Calculated properties

orthorhombic BeHgCdS3 (space group Imm2), in the BeHgZnS3 lattice
functional: r²SCAN
strong-absorption edge at α = 10 × 10⁴ cm⁻¹: 2.919 eV
R(589 nm): 21.89 %
n at 589 nm: 2.751
extinction coefficient k at 589 nm: 0.131
n at 193 nm: 2.562
extinction coefficient k at 193 nm: 1.217

trigonal Ga8P4As3Sb (space group P3m1)
functional: MS0
strong-absorption edge at α = 10 × 10⁴ cm⁻¹: 2.525 eV
R(589 nm): 33.63 %
n at 589 nm: 3.749
extinction coefficient k at 589 nm: 0.203
n at 193 nm: 1.407
extinction coefficient k at 193 nm: 2.809

SrO (space group P63/mmc), +2% biaxial strain in the (11-20) plane, other dimensions held
functional: PBEsol
strong-absorption edge at α = 10 × 10⁴ cm⁻¹: 3.626 eV
R(589 nm): 13.05 %
n at 589 nm: 2.131
extinction coefficient k at 589 nm: 0.000
n at 193 nm: 2.138
extinction coefficient k at 193 nm: 0.565
measured: unstrained SrO (rock-salt, Fm-3m): refractive index 1.88 (at 535 nm)

α-gallia (space group R-3c), applied [11-20]–[1-100] shear of +4.5%
functional: r²SCAN
strong-absorption edge at α = 10 × 10⁴ cm⁻¹: 4.820 eV
R(589 nm): 11.03 %
n at 589 nm: 1.995
extinction coefficient k at 589 nm: 0.000
n at 193 nm: 2.257
extinction coefficient k at 193 nm: 0.303
measured: Ga2O3 (R-3c): refractive index 2.01 (film, 269 nm, at 633 nm, spectroscopic ellipsometry)

rhombohedral MnPb3O8 (space group R-3m)
functional: BEEF-vdW
remark: doubtful: it relaxed to a cell whose proportions differ from the given one's by over 8%
strong-absorption edge at α = 10 × 10⁴ cm⁻¹: 1.826 eV
R(589 nm): 30.21 %
n at 589 nm: 3.233
extinction coefficient k at 589 nm: 0.782
n at 193 nm: 1.582
extinction coefficient k at 193 nm: 0.846

SrCa3Po4 (space group Pm-3m)
functional: HSE06
strong-absorption edge at α = 10 × 10⁴ cm⁻¹: 3.174 eV
R(589 nm): 22.51 %
n at 589 nm: 2.805
extinction coefficient k at 589 nm: 0.003
n at 193 nm: 1.966
extinction coefficient k at 193 nm: 2.224

tetragonal CaPb4Se5 (space group I4/m), in the CaPb4S5 lattice
functional: r²SCAN
strong-absorption edge at α = 10 × 10⁴ cm⁻¹: 1.634 eV
R(589 nm): 44.67 %
n at 589 nm: 4.853
extinction coefficient k at 589 nm: 0.911
n at 193 nm: 1.434
extinction coefficient k at 193 nm: 2.031

SrPbZn2Cl8 (space group I-4), on the lattice of SrCaZn2Cl8
functional: DD-r2SCANH
strong-absorption edge at α = 10 × 10⁴ cm⁻¹: 6.792 eV
R(589 nm): 8.619 %
n at 589 nm: 1.831
extinction coefficient k at 589 nm: 0.000
n at 193 nm: 2.368
extinction coefficient k at 193 nm: 0.000

gamma-TeO2 (space group P212121), +2% uniaxial strain along [001], other dimensions held
functional: DSH+SOC
remark: doubtful: a control may not isolate what it is meant to, or may not be quite as described
strong-absorption edge at α = 10 × 10⁴ cm⁻¹: 5.636 eV

orthorhombic YSc3BN5 (space group Imm2)
functional: HSE06
strong-absorption edge at α = 10 × 10⁴ cm⁻¹: 2.102 eV
R(589 nm): 30.95 %
n at 589 nm: 3.438
extinction coefficient k at 589 nm: 0.472
n at 193 nm: 2.265
extinction coefficient k at 193 nm: 1.441

orthorhombic Cd3HgS4 (space group Amm2), (010) biaxial strain, ε = +0.75%
functional: DD-PBE0
strong-absorption edge at α = 10 × 10⁴ cm⁻¹: 2.892 eV
R(589 nm): 19.63 %
n at 589 nm: 2.522
extinction coefficient k at 589 nm: 0.383
n at 193 nm: 2.142
extinction coefficient k at 193 nm: 1.344

orthorhombic selenium(IV) oxide (space group Pmc21), (100) biaxial strain, ε = -0.75%
functional: TASK
strong-absorption edge at α = 10 × 10⁴ cm⁻¹: 5.116 eV
R(589 nm): 10.37 %
n at 589 nm: 1.950
extinction coefficient k at 589 nm: 0.000
n at 193 nm: 2.212
extinction coefficient k at 193 nm: 1.069
measured: unstrained SeO2 (P42/mbc): refractive index 1.76 (at 589 nm)

Sc2AlNbO7 (space group Cm)
functional: HSE06
strong-absorption edge at α = 10 × 10⁴ cm⁻¹: 6.034 eV
R(589 nm): 9.892 %
n at 589 nm: 1.918
extinction coefficient k at 589 nm: 0.000
n at 193 nm: 2.591
extinction coefficient k at 193 nm: 0.572

cubic Rb2InBiBr6 (space group Fm-3m), in the Rb2InBiI6 lattice
functional: PBEsol
strong-absorption edge at α = 10 × 10⁴ cm⁻¹: 2.124 eV
R(589 nm): 22.17 %
n at 589 nm: 2.695
extinction coefficient k at 589 nm: 0.445
n at 193 nm: 1.640
extinction coefficient k at 193 nm: 0.496

monoclinic Sc2In2P3F3 (space group C2)
functional: PBEsol0
strong-absorption edge at α = 10 × 10⁴ cm⁻¹: 2.742 eV
R(589 nm): 26.01 %
n at 589 nm: 3.074
extinction coefficient k at 589 nm: 0.141
n at 193 nm: 1.569
extinction coefficient k at 193 nm: 1.829

Rb3ReO4 (space group Imm2), +2.4% uniaxial strain along [001]
functional: r²SCAN
strong-absorption edge at α = 10 × 10⁴ cm⁻¹: 3.225 eV
R(589 nm): 12.98 %
n at 589 nm: 2.126
extinction coefficient k at 589 nm: 0.032
n at 193 nm: 1.289
extinction coefficient k at 193 nm: 0.652